{"compound": "ZrTiSi (zirconium titanium silicide)", "space_group": "No. 139", "method": "GGA-PBEsol", "remark": "doubtful", "Drude plasma energy (mean over directions) [eV]": 3.966, "Drude plasma energy (along c) [eV]": 3.971}
{"compound": "Si₃Ge₂Sn", "space_group": "No. 119", "system": "ε = +2.4% along [001], all other strain components zero", "method": "r2SCAN meta-GGA", "mean distance to the nearest neighbour [Å]": 2.456, "shortest distance from Sn to its first shell of neighbours [Å]": 2.612, "longest distance from Sn to its first shell of neighbours [Å]": 2.612}
{"compound": "CrS2", "space_group": "P-3m1", "method": "r²SCAN+SOC", "magnetic moment [μB per atom]": 0.71}
{"compound": "HfMnAu₄ intermetallic", "space_group": "No. 12", "system": "[010]–[100] shear strain: +4.5%", "method": "HSE06 hybrid DFT", "calculated band gap [eV]": 0.00}
{"compound": "Nb₅Cu intermetallic", "space_group": "No. 65", "method": "r2SCAN meta-GGA", "calculated band gap [eV]": 0.00}
{"compound": "BeIn₂SiN₄", "space_group": "No. 121", "method": "sX-LDA", "calculated smallest direct gap [eV]": 2.111}
{"compound": "GaBr2I", "space_group": "P-1", "system": "at 2 GPa", "method": "HSE06+D3(BJ)", "volume [Å³ per atom]": 29.8}
{"compound": "Sc₂Co₃Ga intermetallic", "space_group": "No. 166", "system": "-0.5% [1-100] uniaxial strain", "method": "r2SCAN meta-GGA", "lowest optical phonon at the zone centre (negative if imaginary) [cm⁻¹]": 85.17}
{"compound": "RhTeS₂", "space_group": "No. 12", "method": "HSE06 hybrid DFT", "volume [Å³ per atom]": 20.9}
{"compound": "MnHgS2", "space_group": "Pmc21", "method": "r²SCAN+rVV10", "remark": "not the ground state", "calculated band gap [eV]": 0.22}
{"compound": "TiPdGe (titanium palladium germanide)", "space_group": "No. 216", "system": "(110) plane strained biaxially by +0.75%", "method": "GGA-PBEsol", "lowest optical phonon at the zone centre (negative if imaginary) [cm⁻¹]": 203.5}
{"compound": "V₃Pd₂ intermetallic", "space_group": "No. 139", "method": "GGA-PBEsol", "remark": "without LO-TO splitting", "highest zone-center phonon [cm⁻¹]": 327}
{"compound": "LaScPt₂Zn intermetallic", "space_group": "No. 119", "system": "(001) plane strained biaxially by -1.5%", "method": "r2SCAN meta-GGA", "density of states within about 0.2 eV of the Fermi level [states/eV per atom]": 0.652, "energy relative to the unstrained cell [meV/atom]": 3.815, "mean in-plane stress, positive in tension [GPa]": -2.004}
{"compound": "germanium(IV) sulfide (GeS₂)", "space_group": "No. 58", "system": "at the lattice parameters of PbS₂", "method": "GGA-PBEsol", "calculated band gap [eV]": 0.51, "measured": "unstrained GeS2 (phase not stated): band gap 3.4 eV"}
{"compound": "ZnO", "space_group": "I4cm", "system": "-3% biaxial strain in the (110) plane", "method": "GLLB-SC", "calculated band gap [eV]": 2.75, "measured": "unstrained ZnO (wurtzite, P63mc): band gap 3.2 eV"}
{"compound": "In6AlAsSb6", "space_group": "Imm2", "method": "GGA-PBEsol", "bulk modulus [GPa]": 45}
{"compound": "Pd2In3", "space_group": "P-3m1", "system": "+2.4% uniaxial strain along [0001]", "method": "BLYP", "remark": "doubtful", "energy relative to the unstrained cell [meV/atom]": 2.715}
{"compound": "In3AlP3Bi", "space_group": "Cm", "method": "r2SCAN meta-GGA", "volume [Å³ per atom]": 26.9}
{"compound": "TlZnInI₂Br₄", "space_group": "No. 5", "method": "rev-vdW-DF2", "formation energy [eV per atom]": -0.98}
{"compound": "RuSi₄P₄", "space_group": "No. 1", "method": "BLYP", "calculated band gap [eV]": 1.44, "measured": "optical gap 1.9 eV (at an unstated temperature, by diffuse reflectance)"}
{"compound": "La2PdCu", "space_group": "Amm2", "method": "GGA-PBEsol", "formation energy [eV per atom]": -0.44}
{"compound": "Tl₂HgSiSe₄", "space_group": "No. 121", "system": "external pressure of 0.5 GPa", "method": "GGA-PBEsol", "remark": "without LO-TO splitting", "highest zone-center phonon [cm⁻¹]": 386}
{"compound": "Mg2Zn3S5", "space_group": "R3m", "method": "r2SCAN meta-GGA", "volume [Å³ per atom]": 20.8}
{"compound": "AlB3N4", "space_group": "P-43m", "system": "at 4 GPa", "method": "HSE06+BSE", "refractive index at 589 nm with excitons": 2.143}
{"compound": "NiIn₄ intermetallic", "space_group": "No. 221", "method": "DFT-LDA", "remark": "doubtful: it includes the strain energy of another functional's geometry", "formation energy [eV per atom]": 0.01}
{"compound": "MgBe₂SeS₂", "space_group": "No. 9", "system": "-1.2% [001] uniaxial strain", "method": "r2SCAN meta-GGA", "volume [Å³ per atom]": 17.8}
{"compound": "Al₅NAs₂PSb", "space_group": "No. 8", "method": "HSE06 hybrid DFT", "volume [Å³ per atom]": 20.3}
{"compound": "PtAu intermetallic", "space_group": "No. 164", "method": "BEEF-vdW", "calculated band gap [eV]": 0.00, "measured": "Au0.5Pt0.5 (alloy): band gap 0 eV (metallic, no gap)"}
{"compound": "Ga₂In₄N₃As₃", "space_group": "No. 25", "method": "r2SCAN meta-GGA", "volume [Å³ per atom]": 19.6}
{"compound": "ordered Hg₀.₅Zn₀.₅Se₀.₇₅Te₀.₂₅", "space_group": "No. 5", "method": "HSE06 hybrid DFT", "formation energy [eV per atom]": -0.54}
{"compound": "ordered Cu₂ZnSnSe₀.₅S₃.₅", "space_group": "No. 6", "method": "r²SCAN0", "energy of mixing from Cu2ZnSnS4 and Cu2ZnSnSe4 in the Pmn21 structure [meV/atom]": 3.271}
{"compound": "HfIrCu intermetallic", "space_group": "No. 63", "system": "(010) plane strained biaxially by +1.6%", "method": "r2SCAN meta-GGA", "lattice constant a [Å]": 4.261, "lattice constant b [Å]": 8.925, "lattice constant c [Å]": 5.139, "density [g/cm³]": 14.76, "mean distance to the nearest neighbour [Å]": 2.641, "shortest distance from Ir to its first shell of neighbours [Å]": 2.642}